{"formula": "L10 NiCu", "sg": "P4/mmm", "xc": "PBEsol", "volume [Å³/atom]": 11}
{"formula": "tetragonal tantalum titanium carbide (TaTiC2)", "sg": "P4/nmm, no. 129", "case": "2:2 superlattice", "xc": "PBEsol", "density [g/cm³]": 10.02, "mean distance to the nearest neighbour [Å]": 2.136, "lattice constant a [Å]": 3.097, "lattice constant c [Å]": 8.743, "mean distance from Ta to its 6 nearest neighbours [Å]": 2.196, "mean distance from Ti to its 6 nearest neighbours [Å]": 2.181}
{"formula": "hexagonal GeSiC2", "sg": "P-6m2, no. 187", "xc": "PBEsol on HSE06 bands with spin–orbit coupling", "hole mobility at 300 K (in the basal plane) [cm²/(V s)]": 67.25, "hole mobility at 300 K (along c) [cm²/(V s)]": 16.79, "hole mobility at 300 K (along the stress) [cm²/(V s)]": 67.25, "hole mobility at 300 K (across the stress, on average) [cm²/(V s)]": 42.02}
{"formula": "L12 Pd3Ti", "xc": "LDA+SOC", "remark": "doubtful", "density of states within about 0.2 eV of the Fermi level [states/eV per atom]": 0.315}
{"formula": "tetragonal magnesium tin phosphide (MgSnP)", "sg": "P4/nmm, no. 129", "xc": "MACE-MPA-0 (machine-learned potential)", "bulk modulus [GPa]": 57}
{"formula": "hexagonal intermetallic AuCd", "sg": "P63/mmc, no. 194", "case": "cell parameters taken from AuSn", "xc": "r2SCAN", "lowest optical phonon at the zone centre (negative if imaginary) [cm⁻¹]": 72.26, "resistivity from phonons at 300 K (in the basal plane) [μΩ cm]": 6.270, "resistivity from phonons at 300 K (along c) [μΩ cm]": 6.803, "electron-phonon coupling constant λ": 0.287, "electrons' mean free path at 300 K [nm]": 22.08}
{"formula": "cubic cobalt monoboride (CoB)", "sg": "Pm-3m, no. 221", "xc": "PBEsol", "density [g/cm³]": 7.808, "mean distance to the nearest neighbour [Å]": 2.128, "lattice constant a [Å]": 2.457, "mean distance from the B site to its 8 nearest neighbours [Å]": 2.128, "expt.": "CoB (Pnma): density = 7.25 g/cm³ (291 K)"}
{"formula": "monoclinic silica (SiO2)", "sg": "Cc, no. 9", "case": "under 3 GPa pressure", "xc": "r2SCAN", "volume [Å³/atom]": 13, "expt.": "SiO2 (Cc) at ambient pressure: volume = 14.74 Å³/atom (diffraction)"}
{"formula": "InAl2PAs2", "sg": "I-4m2", "case": "+1.5% biaxial strain in the (001) plane", "xc": "LDA", "mean electron mass [m_e]": 0.10}
{"formula": "rhombohedral copper silver oxide (Cu3AgO2)", "sg": "R-3m, no. 166", "xc": "RPBE", "calculated band gap [eV]": 0.7}
{"formula": "tetragonal AlIn2N2As", "sg": "I-4m2, no. 119", "xc": "PBEsol", "volume [Å³/atom]": 17}
{"formula": "Ta3Ru2Al", "sg": "P4/mmm", "xc": "r2SCAN", "remark": "without LO-TO splitting", "top optical phonon [cm-1]": 291}